r2SCAN run on K2MgSiO4 (space group Pca21), (010) surface finished: surface energy γ = 1.3 J/m2
r2SCAN run on Ba4NaB3N6 (space group No. 229) finished: computed bandgap energy = 2.6 eV
r²SCAN+rVV10 run on VCs2SbSeS4 (space group No. 62) finished: modulus of elasticity in shear = 5 GPa, elastic modulus = 13 GPa
r2SCAN run on ZrY8N11 (space group No. 99) finished: computed bandgap energy = 0.0 eV
HSE06 run on Sc3IrO7 (space group C2221) finished: computed smallest direct band-gap energy E_g,dir = 1.60 eV, bandgap calculated with spin–orbit coupling (SOC) = 1.51 eV
r2SCAN run on titanium nitride fluoride (space group No. 59) finished: high-frequency dielectric constant ε_∞ (r2SCAN) = 7.34
HSE06 run on molybdenum sulfide selenide (space group No. 58) finished: computed smallest direct band-gap energy E_g,dir = 1.92 eV, bandgap calculated with spin–orbit coupling (SOC) = 1.55 eV [experiment: MoSeS (Janus 1H monolayer, P3m1): optical gap = 1.75 eV (monolayer, 77 K, photoluminescence)]
r2SCAN run on ThMg2Ca2Ge3O12 (space group No. 122) finished: V/N = 12 Å^3/atom
r2SCAN run on ZnRuNi6 (space group No. 141), H(i) center finished: interstitial hydrogen binding energy = -0.07 eV, volume occupied by a single inserted H atom = 2.5 Å^3, total magnetic moment of the cell with one extra H atom relative to the pristine cell = -0.90 μB, net magnetic moment reduction caused by one added H atom = 0.90 μB
r2SCAN run on tetracobalt nitride (space group No. 221) finished: formation energy per atom = 0.1 eV/atom
r2SCAN run on AlGaSe3 (space group No. 8) finished: V/N = 25 Å^3/atom
r2SCAN run on Ga3O3(PO4) (space group R3m), (11-20) surface finished: surface energy γ = 2.0 J/m2
r²SCAN+rVV10 run on SiAsSe (space group No. 14) finished: density = 4.05 g/cc, energy relative to competing phases = -4 meV/atom, E_coh = 3.83 eV/atom
r2SCAN run on Zr6GeTa2O18 (space group No. 15) finished: density = 6.45 g/cc, energy relative to competing phases = 26 meV/atom, E_coh = 7.26 eV/atom
HSE06 run on W2Cs6O9 (space group No. 225) finished: computed smallest direct band-gap energy E_g,dir = 3.00 eV
the RPA on formation and cohesion (on r²SCAN's orbitals) run on Ta3S2 (space group No. 39) finished: RPA formation energy = -0.85 eV/atom, RPA cohesive energy = 6.79 eV/atom
r2SCAN run on GaCo3Fe2 (space group No. 164) finished: min(E_non-FM) − E_FM = 116 meV per magnetic atom
r2SCAN run on Sc4TiTaC5 (space group C2), dilute O solute finished: E_sol(O_C) = -7.22 eV, enthalpy of solution of O substituting for C at the solubility limit = -0.37 eV, misfit volume of substitutional oxygen on the carbon sublattice = -5.1 Å^3
HSE06+D3 run on AlLuTeS2 (space group No. 166) finished: V/N = 26 Å^3/atom
r2SCAN run on zirconium carbosulfide (space group No. 166) finished: V/N = 16 Å^3/atom [experiment: Zr2CS (P63/mmc): volume = 15.12 Å³/atom (diffraction)]
r2SCAN run on Gd15TiO24 (space group R-3) (remark: the magnetic order is undecided) finished: largest atomic magnetic moment = 6.85 μB, J_s = 0.38 T, min(E_non-FM) − E_FM = -6 meV per magnetic atom
r2SCAN run on (11-21) Ga2PdLa6 surface (space group No. 189) finished: surface energy γ = 0.9 J/m2
r2SCAN run on delta-V2LiO5 finished: density = 3.16 g/cc, energy relative to competing phases = 37 meV/atom, E_coh = 5.70 eV/atom
r²SCAN+rVV10 run on (010) NH4Mo6S12·3NH3 surface (space group No. 7) finished: work function φ = 2.1 eV
HSE06 run on Hg2CaCl6 (space group No. 136) finished: computed smallest direct band-gap energy E_g,dir = 3.19 eV
r²SCAN+rVV10 run on Ba6GeO2 (space group No. 12) finished: density = 4.52 g/cc, energy relative to competing phases = 73 meV/atom, E_coh = 3.99 eV/atom, DOS at E_F = 0.23 per eV per atom
r²SCAN+rVV10 run on Sc5Ag2Sb (space group I4/mcm) finished: density = 5.38 g/cc, E_coh = 4.21 eV/atom, DOS at E_F = 0.98 per eV per atom
r2SCAN run on MnTiN2 (space group I41/amd) finished: formation energy per atom = -1.2 eV/atom
r2SCAN run on ZrHf2Si2 (space group No. 127) finished: incompressibility = 144 GPa
r2SCAN run on Zr4ThCeN8 (space group No. 38) finished: modulus of elasticity in shear = 113 GPa, elastic modulus = 288 GPa
r2SCAN run on Ga5Ir2Sc5 (space group No. 71) finished: incompressibility = 111 GPa
r²SCAN+rVV10 run on MgCrO4 (space group C2/m), (110) surface, no spin finished: surface energy γ = 0.5 J/m2